Simulation summary

DFT-r2SCAN run on MgAl₂GeC₃ in Pnma, No. 62 finished: total magnetic moment per atom = 0.00 μ_B/atom
r²SCAN+U+rVV10 run on MoSeF7 in P1 finished: V/N = 14.5 Å3/atom
DFT-r2SCAN run on HfNi₂N in I4/mmm, No. 139 finished: D_calc = 10.86 g/cm3, E_hull (compound itself excluded from the hull) = 253 meV atom⁻¹, cohesive energy = 5.84 eV/atom, total DOS at the Fermi energy = 0.75 per eV per atom
r²SCAN+rVV10 run on Na₃CaY₃Te₇ in R3m, No. 160 finished: E_f = -1.60 eV/atom
DFT-PBEsol run on Cu₂AuSn in Pmmn, No. 59 finished: E_f = -0.04 eV/atom
DFT-HSE06 run on Cs₂RbAg₃Bi₂ in R-3m, No. 166 finished: computed E_g^dir = 1.93 eV, computed band gap including spin-orbit coupling = 1.29 eV
r²SCAN+rVV10 run on high-pressure monoclinic niobium trisulfide finished: shear modulus G = 32 GPa, elastic modulus = 79 GPa
DFT-HSE06 run on Na₅SiP₃ in P2₁/c, No. 14 finished: V/N = 20.9 Å3/atom
r²SCAN+rVV10 run on Zr₂(CN₂)N₂ in Immm, No. 71, NSP calculation finished: D_calc = 3.95 g/cm3, cohesive energy = 6.84 eV/atom
PBEsol+DMFT at 600 K with a fixed double counting, paramagnetic run on CrPdAl₃ in P3m1, No. 156, double counting: fixed, kelvin: 600 finished: computed paramagnetic-phase band gap from dynamical mean-field theory = 0.0 eV, largest long-lived local moment along one axis in paramagnetic DMFT = 3.30 μB, highest DMFT-calculated instantaneous local moment along the quantization axis = 3.58 μB
DFT-r2SCAN run on beta-manganese thiogallate finished: total magnetic moment per atom = 0.00 μ_B/atom
DFT-r2SCAN run on Fe₆Co₂Al in R-3, No. 148 finished: V/N = 11.7 Å3/atom
DFT-HSE06 run on La2TiVO6 in C2/m finished: computed E_g^dir = 1.97 eV, D_calc = 6.41 g/cm3, E_hull (compound itself excluded from the hull) = 11 meV atom⁻¹
r²SCAN+rVV10 run on NiFe₂Se₃ in P-1, No. 2 finished: total magnetic moment per atom = 0.00 μ_B/atom
DFT-r2SCAN run on Fe₃H₂ in P-31c, No. 163 finished: D_calc = 7.10 g/cm3, E_hull (compound itself excluded from the hull) = 73 meV atom⁻¹, cohesive energy = 3.66 eV/atom, total DOS at the Fermi energy = 0.36 per eV per atom
r²SCAN+U run on Mg₇VO₈ in R-3m, No. 166 finished: V/N = 9.4 Å3/atom
DFT-r2SCAN run on phosphorus oxynitride in C2, No. 5 finished: K_0 = 189 GPa; vs measured: PON (cristobalite-type, I-42d): bulk modulus = 59.8 GPa (single crystal, 298 K, fourth-order Birch-Murnaghan fit to 55 GPa, single-crystal X-ray diffraction)
r²SCAN+rVV10 run on 2H ε-gallium selenide, (11-24)-oriented surface finished: E_surf = 0.79 J/m2
DFT-r2SCAN run on pyrochlore silver antimonate finished: V/N = 13.6 Å3/atom; vs measured: volume = 13.44 Å³/atom (298 K, diffraction)
r²SCAN+rVV10 run on Cr₂SiOSe₄ in R3m, No. 160 finished: V/N = 21.2 Å3/atom
DFT-r2SCAN run on V2TcCo3Si2 in Pn-3m finished: shear modulus G = 111 GPa, elastic modulus = 289 GPa
DFT-HSE06 run on BBO in R-3c, No. 167 finished: computed energy band gap = 6.29 eV; vs measured: BaB2O4 (β, R3c): band gap = 6.2 eV (single crystal, 298 K, direct)
r²SCAN+U run on CaAgCoF₆ in P2₁2₁2₁, No. 19 finished: D_calc = 4.37 g/cm3, E_hull (compound itself excluded from the hull) = 32 meV atom⁻¹
DFT-r2SCAN run on NiMn2S4 in Fd-3m finished: shear modulus G = 40 GPa, elastic modulus = 102 GPa